Simulation summary

trigonal CaZn$_{2}$P$_{2}$ in P$\bar{3}$m1
functional: DFT (PBEsol)
lattice constant a: 3.986 Å
lattice constant c: 6.735 Å
measured: a = 4.038, c = 6.836 Å (CaAl2Si2 type, X-ray diffraction)

Sn2Ge2TeSe3 in Cm
functional: DFT (PBEsol)
formation energy: -0.29 eV per atom

cubic cuprous oxide (Cu$_{2}$O) in Pn$\bar{3}$m, (111) slab, thickness t = 12.2 Å
functional: DFT (r2SCAN)
surface energy: 0.98 J/m²

rhombohedral NaLiTa$_{2}$O$_{6}$ in R3
functional: DFT (PBEsol)
formation energy: -2.80 eV per atom

ScBiSb$_{2}$Se$_{3}$Te$_{3}$, $\mathrm{Pb_{Sb}}$ center (next to 2 Se and 4 Te) in a sheet, site fraction 1/4
functional: vdW-DF-cx
computed widest gap near the Fermi level: 0.884 eV
computed gap between filled and empty levels: 0.000 eV

tetragonal BeTa$_{2}$ in I4/mcm, neutral $\mathrm{Be_{Ta}}$ center, 24-atom host supercell
functional: DFT (PBEsol)
density of states within about 0.4 eV of the Fermi level: 0.695 states/eV per atom

indium monotelluride (InTe), $\mathrm{I_{Te}}$ center in a sheet, dopant: I, 12.5%
functional: HSE03
computed widest gap near the Fermi level: 1.489 eV
computed gap between filled and empty levels: 0.000 eV

MoSeTe in P-3m1, Sb substituting for Se, 1 in 8
functional: optB88-vdW
computed gap between filled and empty levels: 0.000 eV

FeB-type zirconium monogermanide, (100) slab, thickness t = 7.0 Å
functional: DFT (PBE)
remark: doubtful: it includes the strain energy of another functional's geometry
surface energy: 2.01 J/m²

monoclinic WMoS$_{2}$Te$_{2}$ in Pm
functional: PBE+D3(BJ)
density of states within about 0.4 eV of the Fermi level: 0.301 states/eV per atom

tetragonal Li$_{4}$PbSe$_{2}$I$_{2}$ in P4/mmm, neutral $\mathrm{Pb_{I}}$ center (4-fold site), 36-atom host supercell
functional: DFT (PBE)
mean outward shift of the defect site's first shell of neighbours: -0.077 Å
largest shift of a host atom: 0.151 Å

β-TaNO in P21/c
functional: DFT (PBEsol)
lattice constant a: 4.958 Å
lattice constant b: 5.028 Å
lattice constant c: 5.178 Å
density: 11.02 g/cm³
mean distance to the nearest neighbour: 2.023 Å
β of the conventional cell: 99.82 °
measured: a = 4.967, b = 5.035, c = 5.183 Å (baddeleyite (monoclinic), 300 K, powder XRD, on the paper's own axes)

orthorhombic MnCoSi in Pnma, (010) slab, thickness t = 5.3 Å
functional: DFT (r2SCAN)
magnetic moment: 1.47 μB per atom

monoclinic Nb$_{2}$W$_{5}$ in C2/m, (001) slab, thickness t = 15.7 Å
functional: DFT (r2SCAN)
work function: 3.84 eV

orthorhombic TiTaW$_{2}$ in Pmmm
functional: DFT (PBEsol)
density of states within about 0.4 eV of the Fermi level: 1.044 states/eV per atom

trigonal tin dioxide (SnO$_{2}$) in P3$_{2}$21
functional: HSE06@PBE
computed band gap: 3.30 eV
measured: SnO2 (P42/mnm): band gap 3.6 eV (bulk)

trigonal AlGaP$_{2}$ in P3m1, (11$\bar{2}$0) slab, thickness t = 7.8 Å
functional: HSE06@PBE
electron affinity: 3.64 eV

trigonal Zr$_{3}$Se$_{4}$Te$_{2}$ in P3m1, neutral $\mathrm{Va_{Te}}$ center (site 1 of 2), 36-atom host supercell, chemical potentials taken from the elemental phases
functional: PET-MAD-S 1.6 (machine-learned potential)
remark: doubtful: it includes the strain energy of another functional's geometry
formation energy: 2.56 eV

trigonal PbGe in P3m1, (11$\bar{2}$0) slab, thickness t = 7.8 Å
functional: AM05
work function: 3.85 eV

orthorhombic Pd$_{4}$Au$_{3}$Ag$_{2}$In$_{3}$ in Imm2
functional: vdW-DF-cx
remark: doubtful: it includes the strain energy of another functional's geometry
formation energy: -0.30 eV per atom

trigonal Hg$_{2}$ZnS$_{2}$Se in P3m1
functional: r2SCAN+D3(BJ)-ATM
remark: doubtful: it includes the strain energy of another functional's geometry
formation energy: -0.43 eV per atom

3C-silicon carbide in F$\bar{4}$3m, (110) slab, H-capped slab of thickness 4.6 Å
functional: DFT (LDA)
surface energy relative to the bulk and H2 molecules: -0.176 J/m²

CdGeSe2 in R3m, sheet, 4 layers
functional: rev-vdW-DF2
remark: doubtful
work function: 6.15 eV

hexagonal CaIn$_{2}$P$_{2}$ in P6$_{3}$/mmc, (11$\bar{2}$0) slab, thickness t = 4.0 Å
functional: PW91
electron affinity: 3.48 eV

Al2Se3 in Cc, (010) surface, 10.0 Å film
functional: PBE0@PBE
ionization energy: 6.94 eV

trigonal NbMoS$_{3}$Se in P3m1, $\mathrm{Br_{S}}$ center (site 2 of 3), site fraction 1/12
functional: DFT (LDA)
density of states within about 0.4 eV of the Fermi level: 0.345 states/eV per atom

tetragonal Zn$_{2}$TeS in P$\bar{4}$m2
functional: rSCAN
energy of mixing from ZnTe and ZnS in the F-43m structure: 69.07 meV/atom

LiGaO2 in I41/amd, (001) surface, 8.5 Å film
functional: DFT (PBEsol)
surface energy: 1.15 J/m²

cobalt aluminide (CoAl), (100) film, ≈8-Å-thick layer, indices in the ordered crystal's lattice basis
functional: DFT (LDA)
work function: 4.55 eV

Sr2TiSnO6 in P4/mbm, (100) surface, 8.5 Å film
functional: DFT (r2SCAN)
mean distance to the nearest neighbour: 2.039 Å
distance between the film's outermost nuclei: 7.857 Å
shortest distance between two atoms: 1.761 Å

hexagonal In$_{2}$SeS in P$\bar{6}$m2, $\mathrm{Cd_{In}}$ center (next to 1 In and 3 Se), site fraction 1/16
functional: r2SCAN+D3(BJ)
remark: doubtful: the moment doesn't fit the electron count, so bands are partly filled on this k-mesh
net spin moment of the cell: 0.556 μB
largest spin moment on one atom: 0.034 μB

rhombohedral Cs$_{2}$CdS$_{2}$O$_{6}$ in R$\bar{3}$m
functional: DFT (PBEsol)
elastic constant C44: 16.79 GPa
highest zone-centre vibration of the computed cell: 913.5 cm⁻¹
Poisson's ratio (Hill average): 0.273
longitudinal speed of sound in a polycrystal: 3.614 km/s
transverse speed of sound in a polycrystal: 2.019 km/s
elastic Debye temperature: 258.2 K